Calculated properties

Crystal & Space group & System & observed & Functional & Remark & Result \\
\hline
delta′-Ti2N & I41/amd & - & Ti2N (P42/mnm): formation enthalpy -397.4 kJ/mol (handbook value quoted as experimental) & GGA-PBE & doubtful: it includes the strain energy of another functional's geometry & formation energy per atom -1.30 eV per atom \\
HfNbN2 & P-6m2 & - & - & GGA-PBE & - & C13 145.6 GPa; C33 577.1 GPa; C44 132.8 GPa; ν$_H$ 0.260; longitudinal wave speed c$_L$ in a polycrystal 6.735 km s⁻¹; polycrystalline shear wave velocity 3.837 km s⁻¹ \\
Ga4Al2P3SbAs2 & Cm & - & - & SCAN & - & harmonic mean of the directional hole effective masses 0.194 m₀ \\
hexagonal ScAu$_3$ & P6$_3$/mmc & neutral Au vacancy, supercell size: 24 atoms & - & GGA-PBE & - & density of states within about 0.4 eV of the Fermi energy 0.537 states/eV per atom \\
orthorhombic TiPN$_3$ & Amm2 & substitutional C on the N site (next to 1 P), 1 in every 18 substituted & - & r²SCAN & doubtful: it includes the strain energy of another functional's geometry & substitutional energy 3.63 eV \\
monoclinic In$_2$Sn (010) surface & C2/m & 5.0 Å thin film & - & GGA-PBEsol & doubtful: the k-mesh, or the interpolation on it, may be too coarse & density of states within about 0.2 eV of the Fermi energy 0.591 states/eV per atom \\
TaMnSi & P31m & As substituting for Si (next to 6 Mn and 3 Ta), 1 in 9 & - & GGA-PBEsol & - & a 6.311 Å; lattice parameter c 3.509 Å; average distance from the dopant site to its 9 nearest neighbors 2.472 Å; relative change in volume per atom 0.477 % \\
monoclinic GeSiN$_2$O (001) surface & P2$_1$ & 19.2 Å thin film & - & GGA-PBEsol & - & electron affinity 3.75 eV \\